HSE06 gives Au5GaP (P4/mmm) a V/N of 17.8 Å^3/atom.
PET-OMat-S (machine-learned potential) gives Al1 Cu1 Pt1 (Imma, #74) (P = 2.5 GPa) a V/N of 13.5 Å^3/atom.
v2-sregTM gives Ge2 Mn2 Nb1 Zr1 (P4mm, #99) a net magnetization of 0.71 μB per atom.
MN15 gives Al1 La1 S3 (R-3c, #167) ([1-100] axis strained uniaxially by -3%) (remark: doubtful: the cells may differ in a second way, such as a distortion that only some of them made, so their differences needn't come from the stated change) a calculated bandgap energy of 4.08 eV.
PBEsol predicts that Mg2 Mn2 S3 Se1 (R3m, #160) (in the unit cell of Mg2Cd2S3Se) has an electron band mass of 2.78 m₀.
PBEsol gives Mo3 Ta4 (C2/m, #12) an electronic DOS in a window of about ±0.2 eV centered on the Fermi energy of 0.685 states/eV per atom.
PBEsol gives Pb4 S3 Te1 (C2/m, #12) a calculated bandgap energy of 0.35 eV.
r2SCAN predicts that Ag1 As1 Li2 Te4 (I-42m, #121) has a calculated minimum direct band gap of 0.507 eV.
r2SCAN gives Cd3 Mg2 S3 Se2 (Imm2, #44) (+1% strain along the [001] axis, no transverse cell relaxation) (remark: doubtful) a hole effective mass (harmonic mean over directions) of 0.539 m₀.
r2SCAN predicts that As4 Cd1 Mg1 Si2 (Fmm2, #42) has a V/N of 23.6 Å^3/atom.
PBEsol gives CrCo3S4 (P-43m) (+2% biaxial strain in the (001) plane) (remark: doubtful: the average over energy may be far from the value at the Fermi level itself, and can even change the other way) an electronic DOS in a window of about ±0.2 eV centered on the Fermi energy of 0.882 states/eV per atom.
r²SCAN+D3(BJ) gives CIP (Pmmn) a calculated bandgap energy of 2.62 eV.
SevenNet-l3i5 (machine-learned potential) gives Al3 Ba7 O2 (Cmmm, #65) an isotropic shear modulus μ (Hill approximation) of 10.11 GPa, a polycrystalline Young's modulus (Hill) of 26.84 GPa, an isotropic Poisson ratio (VRH) of 0.328, an aggregate compressional wave velocity VP of 2.980 km/s, a shear sound speed (polycrystalline) of 1.509 km/s and a Debye temperature derived from elastic moduli of 156.2 K.
r2SCAN predicts that Al4B3P3As4 (R3m) (-0.75% uniaxial strain along [0001]) has an electron band mass of 0.21 m₀.
r²SCAN-L predicts that PdCu2Al3 (P4/mmm) (-1.6% biaxial strain in the (001) plane) has a V/N of 13.4 Å^3/atom.
HSE06 predicts that CsScMnI6 (P312) (+1.5% biaxial strain in the (0001) plane) has a calculated bandgap energy of 3.19 eV.
HISS gives Co5 Hf1 (F-43m, #216) a calculated bandgap energy of 0.00 eV.
r2SCAN predicts that 3R-ScCuO2 (+3% (11-20) biaxial strain) has a V/N of 13.3 Å^3/atom. Experiment gives unstrained ScCuO2 (R-3m) a volume of 12.75 Å³/atom (diffraction).
r2SCAN predicts that rhombohedral double perovskite Ba2BiTaO6 ([1-100]–[0001] shear strain: +1.2%) has an E_strained − E_unstrained of 0.025 meV atom⁻¹ and a σ_shear of 0.314 GPa.
M06-SX predicts that Nb2 O6 Sr1 (P-31m, #162) has a calculated bandgap energy of 6.01 eV. In the lab, Nb2 O6 Sr1 (P21/c) shows a band gap of 4.18 eV (powder, UV-vis diffuse reflectance absorption edge).
r2SCAN gives Au2 K1 P1 (I-42d, #122) (+1.5% (001) biaxial strain) a V/N of 31.1 Å^3/atom.
vdW-DF-C09 gives C1 Se2 (P6_3/mmc, #194) an electronic DOS in a window of about ±0.2 eV centered on the Fermi energy of 0.621 states/eV per atom.
PBEsol gives Cr1 Ni1 Sb2 (P6_3/mmc, #194) (in the unit cell of NiWSb2) a single-crystal elastic constant C13 of 55.87 GPa, a single-crystal elastic constant C33 of 110.6 GPa, a single-crystal elastic constant C44 of 71.00 GPa, a maximum atom-resolved spin moment of 2.495 μB, an isotropic Poisson ratio (VRH) of 0.258 and an aggregate compressional wave velocity VP of 3.907 km/s.
r2SCAN predicts that Ca2 Ga2 O5 (Ima2, #46) ([010] axis strained uniaxially by +1.2%) has a V/N of 12.2 Å^3/atom.